First-principles data

Task: estimate the GW (G0W0@r²SCAN) result for ordered Cd0.5Zn0.5Te (space group R3m, No. 160).
Answer: theoretical band-gap energy 1.83 eV

Q: What does TASK give for AlPS4 (space group I-4, No. 82) (-3% isotropic strain within the (001) plane)?
A: The theoretical band-gap energy is 3.33 eV.

Q: What does GGA-PBEsol give for CN2Nb3W (space group Imm2, No. 44)?
A: The theoretical band-gap energy is 0.00 eV.

Task: estimate the HSE result for InAlSe3 (space group R3c).
Answer: theoretical band-gap energy 0.98 eV

Q: What does HSE give for Br6InNaSr2 (space group R3, No. 146)?
A: The theoretical band-gap energy is 4.20 eV.

Task: estimate the HSE result for wurtzite CdS (space group P63mc, No. 186) (+0.75% shear deformation between [0001] and [1-100]).
Answer: theoretical band-gap energy 1.99 eV
Measurements on unstrained CdS (wurtzite, P63mc) find a band gap of 2.45 eV (direct).

Q: What does r²SCAN give for O8Sc4Ti (space group C2/m, No. 12)?
A: The theoretical band-gap energy is 3.20 eV.

Q: What does HSE give for Au2AsPO8 (space group C2) (+1.2% uniaxial strain along [010])?
A: The theoretical band-gap energy is 3.60 eV.

Task: estimate the HSE06+D3(BJ) result for HfSSe5TiZr (space group Cm, No. 8).
Answer: theoretical band-gap energy 0.47 eV

Task: estimate the r²SCAN+rVV10 result for Cu4Fe2SiGeS8 (space group Pm).
Answer: theoretical band-gap energy 0.60 eV

Q: What does MGGAC give for ZnGaAlS2O2 (space group C2) (+1% biaxial strain in the (001) plane)?
A: The theoretical band-gap energy is 2.23 eV.

Q: What does PBEsol+SOC give for La6MnN2Zn (space group I4/mmm, No. 139) (+2.4% isotropic strain within the (110) plane)?
A: The theoretical band-gap energy is 0.00 eV.

Q: What does HSE give for ordered RbIBr0.5Cl0.5 (space group Cm, No. 8) (+2.25% shear deformation between [001] and [010])?
A: The theoretical band-gap energy is 2.96 eV.

Q: What does GGA-PBEsol give for Cd2MgSTe2 (space group P3m1, No. 156)?
A: The theoretical band-gap energy is 0.72 eV.

Task: estimate the HSE result for ordered Ga0.25Al0.75As (space group P-3m1, No. 164).
Answer: theoretical band-gap energy 0.00 eV
Experimentally, Ga0.25Al0.75As (alloy, F-43m) has a band gap of 2.0 eV (300 K, indirect, Schottky barrier photoresponse).

Q: What does N12-SX give for chalcostibite CuS2Sb (space group Pnma, No. 62)?
A: The theoretical band-gap energy is 1.63 eV.
Experimentally, CuS2Sb (Pnma) has an optical gap of 1.4 eV (taken as an indirect edge, at an unstated temperature, by diffuse reflectance, on a powder).

Q: What does HSE give for Ag2AsNi3 (space group R-3m, No. 166)?
A: The theoretical band-gap energy is 0.00 eV.

Q: What does PBEsol0 give for HfO8SiTi2 (space group Cmm2, No. 35) (at 6 gigapascals)?
A: The theoretical band-gap energy is 4.14 eV.

Task: estimate the HSE result for AlGeNi (space group F-43m, No. 216).
Answer: theoretical band-gap energy 0.00 eV

Task: estimate the HSE result for AgO2Tl (space group C2/m, No. 12) (remark: doubtful).
Answer: theoretical band-gap energy 0.35 eV

Task: estimate the HSE result for InGa2As3 (space group Imm2).
Answer: theoretical band-gap energy 0.72 eV

Q: What does GW (G0W0@r²SCAN) give for SeTe2 (space group P63mc, No. 186) (+3% [1-100] uniaxial strain)?
A: The theoretical band-gap energy is 0.53 eV.

Task: estimate the HSE result for Pt3Ti2 (space group C2/m, No. 12).
Answer: theoretical band-gap energy 0.00 eV

Q: What does HSE give for ordered Si0.5Ge0.125Sn0.375 (space group R3m, No. 160)?
A: The theoretical band-gap energy is 0.00 eV.

Task: estimate the HSE result for ordered PbBeS0.5Se1.5 (space group P3m1, No. 156).
Answer: theoretical band-gap energy 0.64 eV

Task: estimate the HSE result for Fr2I6InSc (space group Fm-3m, No. 225) (in the Fr2YInI6 lattice).
Answer: theoretical band-gap energy 3.18 eV

Task: estimate the HISS result for Hg3ZnS3Te (space group R3m).
Answer: theoretical band-gap energy 1.08 eV

Task: estimate the HISS result for PtAu (space group Pmmn).
Answer: theoretical band-gap energy 0.00 eV
Experimentally, Au0.5Pt0.5 (alloy) has a band gap of 0 eV (metallic, no gap).

Q: What does rMS-RPBEl give for ordered In0.25Al0.75As0.5P0.5 (space group P3m1, No. 156)?
A: The theoretical band-gap energy is 1.75 eV.

Q: What does HSE give for CuLiMg2O8V2 (space group Amm2, No. 38)?
A: The theoretical band-gap energy is 2.72 eV.

Task: estimate the GGA-PBEsol result for Bi3Ga3In2Sb2 (space group C2, No. 5).
Answer: theoretical band-gap energy 0.00 eV

Task: estimate the r²SCAN result for GaN4Sc2Y (space group Pmm2, No. 25).
Answer: theoretical band-gap energy 2.79 eV